First-principles data

- Mg2CdZnO4 (space group P4/mmm), +1% biaxial strain in the (110) plane: DFT (PBE) V/N 11.3 A^3/atom
- orthorhombic GaB2N3 (space group Fmm2, #42): r²SCAN+rVV10 V/N 10.2 A^3/atom
- KNi2ZnF7 (space group Imma): PBE+U net spin moment 0.00 Bohr magnetons per atom
- hexagonal CdSb (space group P6_3/mmc, #194): PW91 (remark: doubtful: it includes the strain energy of another functional's geometry) relative total energy (Pbca phase taken as zero) 159.7 meV atom⁻¹
- rock-salt VN: TPSS V/N 8.7 A^3/atom; vs expt.: volume 8.77 Å³/atom (diffraction)
- Y4Ga3AlN8 (space group P3m1): DFT (PBEsol) (remark: doubtful) harmonic average of the effective mass of holes over crystal directions 2.661 m0
- tetragonal TiBaO3: DFT (PBE) lattice parameter a 3.985 Å, cell length c 4.203 Å, calculated density 5.801 g/cm³, nearest-neighbor distance averaged over all atoms 2.086 Å, shortest Ba–neighbor distance in the first coordination shell 2.802 Å, d_max from Ba to its first coordination shell 2.992 Å; vs expt.: a = 3.992, c = 4.036 Å (tetragonal, bulk), density 6.017 g/cm³
- As2Te3 (space group C2/m), +1.6% uniaxial strain along [100], other dimensions held: PBE+D3(BJ) calculated energy band gap 0.24 eV; vs expt.: unstrained As2Te3 (C2/m): band gap 1.0 eV (298 K)
- orthorhombic AlB5N6 (space group Amm2, #38): PET-MAD-S 1.6+D3(BJ) (machine-learned potential) V/N 10.3 A^3/atom
- cubic Al3Rh (space group Pm-3m, #221): DFT (PBEsol) C44 49.80 GPa, ν (Hill average) 0.346, polycrystalline longitudinal elastic wave velocity v_l 6.309 km/s, polycrystalline transverse sound velocity 3.064 km/s, Debye temperature from elastic wave velocities 422.5 K
- cubic MoSi (space group P2_13, #198): PET-MAD-S 1.6 (machine-learned potential) V/N 14.2 A^3/atom
- monoclinic GeSiO4 (space group C2/m, #12): DFT (PBEsol) V/N 8.6 A^3/atom
- tetragonal Pb2TeSe (space group P4/mmm, #123): r²SCAN+rVV10 heat of formation -0.56 eV per atom
- hexagonal In2SbF (space group P-6m2, #187), at 2 GPa: DFT-LDA calculated energy band gap 0.00 eV
- monoclinic SnPdAg2 (space group Pm, #6): r2SCAN meta-GGA heat of formation -0.16 eV per atom
- orthorhombic In3PAsSb (space group Imm2, #44): DFT (PBE) d_max from Sb to its first coordination shell 2.820 Å
- Re2S3Se, 2D sheet: PBE+SOC calculated energy band gap 0.00 eV
- Hf3S4Se2, 2D sheet, +1.5% biaxial strain in its plane: DFT (PBE) electron affinity 4.95 eV
- TlInTe5 (space group I-4), I-4 order with 33% unlike pairs: PBE0 calculated energy band gap 1.17 eV
- orthorhombic In2Al2PBi3 (space group Pmm2, #25), +2.25% shear strain between [001] and [100]: revPBE calculated energy band gap 0.00 eV
- H2ZnO2, 2D sheet, +1% biaxial strain in its plane: PBE+D3 strain energy 0.964 meV atom⁻¹, mean in-plane stress (σ_xx + σ_yy)/2 (negative in compression) 0.899 N/m
- orthorhombic Sn2SiGeO8 (space group Cmmm, #65), at 4 GPa: SevenNet-0 (machine-learned potential) V/N 10.5 A^3/atom
- orthorhombic Cr4OS3I4 (space group Pmm2, #25): rev-vdW-DF2 maximum atom-resolved spin moment 3.000 Bohr magnetons
- orthorhombic Ni3Pt3Fe2 (space group Cmmm, #65), -3% uniaxial strain along [010]: MACE-MPA-0 (machine-learned potential) strain energy 6.964 meV atom⁻¹, applied uniaxial stress (σ > 0 for tension) -5.280 GPa
- rhombohedral ReSTe (space group R3m, #160): r²SCAN+rVV10 softest optical mode frequency at q = 0 (negative if unstable) 113.6 cm^-1
- monoclinic Al3InMg2O8 (space group Cm, #8): SevenNet-0 (machine-learned potential) incompressibility 162 GPa
- cubic MoTi (space group Pm-3m, #221): DFT (PBEsol) V/N 15.3 A^3/atom
- mu-Nb6Fe7 (space group R-3m), +2% biaxial strain in the (0001) plane: DFT (PBE) net spin moment 0.68 Bohr magnetons per atom
- orthorhombic SiGe (space group Ama2, #40), +2% uniaxial strain along [010]: DFT (PBEsol) softest optical mode frequency at q = 0 (negative if unstable) 65.04 cm^-1
- orthorhombic Ta2O5 (space group Pmmn, #59), +1.5% biaxial strain in the (100) plane: DFT (PBE) harmonic average of the effective mass of holes over crystal directions 2.586 m0, strain energy 5.981 meV atom⁻¹, ⟨σ_∥⟩ (tension positive) 4.556 GPa
- orthorhombic Ga2Mn2O5 (space group Ima2, #46): r2SCAN meta-GGA net spin moment 0.00 Bohr magnetons per atom
- rhombohedral ScBN2 (space group R-3m, #166): PET-OMat-S (machine-learned potential) (remark: without LO-TO splitting) highest-frequency Γ mode without LO–TO splitting 736 cm^-1